Simulation summary

Cs2BaO2 in P-3m1
functional: HSE06
calculated min. direct gap: 2.94 eV

ilmenite magnesium metastannate
functional: HSE06
calculated min. direct gap: 4.82 eV
mass per unit volume: 5.64 g/cc
decomposition energy ΔE_d (compound minus competing phases): 15 meV/atom

SrZnPH in P4/nmm, No. 129
functional: HSE06
calculated min. direct gap: 1.61 eV
mass per unit volume: 4.27 g/cc
decomposition energy ΔE_d (compound minus competing phases): 44 meV/atom

Na2TlAgF6 in R3, No. 146
functional: HSE06
calculated min. direct gap: 3.55 eV
mass per unit volume: 5.15 g/cc
decomposition energy ΔE_d (compound minus competing phases): 0 meV/atom

Cs3GaWO6 in P1, No. 1
functional: HSE06
calculated min. direct gap: 4.99 eV

Au3ScCl6 in P312
functional: HSE06
calculated min. direct gap: 2.53 eV
calculated E_g (with SOC): 2.28 eV

CuNbO3 in R3c, No. 161
functional: HSE06
calculated min. direct gap: 1.75 eV
experimental value: CuNbO3 (C2/m): smallest direct gap = 2.09 eV (powder, diffuse reflectance)

CsAg3Se2 in C2/m, No. 12
functional: HSE06
calculated min. direct gap: 0.98 eV

Cs2Lu2Sn3O10 in C2/m, No. 12
functional: r2SCAN
calculated min. direct gap: 3.16 eV

Cs2LiRhCl6 in Fm-3m, No. 225
functional: r²SCAN+rVV10
calculated min. direct gap: 1.56 eV

Rb2GeI2Br2 in I4/mmm
functional: r²SCAN+rVV10
calculated min. direct gap: 1.25 eV

CsHSe in P4/nmm, No. 129
functional: HSE06
calculated min. direct gap: 3.52 eV

gallium selenide in C2/m, No. 12
functional: HSE06
calculated min. direct gap: 2.28 eV
experimental value: GaSe (phase not stated): smallest direct gap = 2.11 eV (77 K, at zone centre, electroreflectance)

TlOBr in R-3m, No. 166
functional: HSE06
calculated min. direct gap: 1.24 eV

2H-LiNbSe2 in P63/mmc
functional: HSE06
calculated min. direct gap: 1.69 eV

Cs2NaBiCl6 in Fm-3m
functional: HSE06
calculated min. direct gap: 4.87 eV

K5AuO2I2 in Pbam
functional: HSE06
calculated min. direct gap: 3.45 eV

Sc2MoO6 in P312, No. 149
functional: HSE06
calculated min. direct gap: 3.52 eV

ICl3 in P-1
functional: HSE06
calculated min. direct gap: 2.77 eV

Cs3AlCl6 in Fm-3m, No. 225
functional: HSE06
calculated min. direct gap: 5.94 eV
mass per unit volume: 3.04 g/cc

RbSrBi in P63/mmc, No. 194
functional: HSE06
calculated min. direct gap: 0.38 eV

CsY(TeO3)2 in P-3, No. 147
functional: HSE06
calculated min. direct gap: 4.87 eV

KF3 in R-3m, No. 166
functional: HSE06
calculated min. direct gap: 4.59 eV
mass per unit volume: 2.57 g/cc
decomposition energy ΔE_d (compound minus competing phases): 96 meV/atom

cubic zirconium oxysulfide
functional: HSE06
calculated min. direct gap: 4.24 eV